First-principles data

* TiSiO4 [Pnc2, no. 30]: DFT-PBE CBM effective mass 2.31 m0
* Sr2NbWO6 [P4/m], at 4 GPa: DFT-PBEsol density of states within about 0.2 eV of the Fermi energy 0.240 states/eV per atom
* CdInAlO4 [Imma], +4.5% biaxial strain in the (001) plane: optB86b-vdW CBM effective mass 0.20 m0
* ordered W0.75Mo0.25Se2 [Imm2, no. 44], +0.5% (001) biaxial strain: GFN1-xTB (tight binding) calculated Eg 1.3 eV
* ordered MoSe0.5Te1.5 [P3m1, no. 156]: rev-vdW-DF2 formation enthalpy -0.3 eV/atom
* BiVSe4 [Cm, no. 8]: PBE+D3(BJ) unit-cell parameter a 11.80 Å, length of lattice vector b 3.551 Å, unit-cell parameter c 6.744 Å, ρ_calc 6.907 g/cm³, mean nearest-neighbour distance 2.550 Å, lattice parameter β (conventional cell) 101.6 deg
* ordered SnS1.25Se0.75 [Pm, no. 6]: DFT-r2SCAN calculated Eg 1.0 eV [expt.: SnS1.25Se0.75 (alloy, P-3m1): optical gap 1.71 eV (300 K, piezoreflectance)]
* CoSi [P6_3/mmc, no. 194], from an initial WZ structure: DFT-PBEsol density of states within about 0.2 eV of the Fermi energy 0.821 states/eV per atom, relative total energy (P213 phase taken as zero) 782.1 meV/atom
* Ta2Ga [P6_3/mmc, no. 194]: DFT-PBE volume 17 Å³/atom
* VCr3Si4 [R3]: PW91 formation enthalpy -0.3 eV/atom
* In2ScAlAs4 [P3m1, no. 156]: DFT-PBEsol calculated Eg 0.5 eV
* NaCl-type CeO: DFT-r2SCAN average band velocity magnitude at EF 2.100 10⁵ m/s
* BaMgHfTiO6 [F-43m]: DFT-PBEsol formation enthalpy -3.0 eV/atom
* ordered Al0.25Ga0.75N [P-43m, no. 215]: LAK CBM effective mass 0.23 m0
* Cs2SnF6 [Fm-3m, no. 225]: PBE0@PBE calculated Eg 8.9 eV
* BiTaF8 [Cmmm, no. 65]: HSE06@PBE calculated Eg 5.0 eV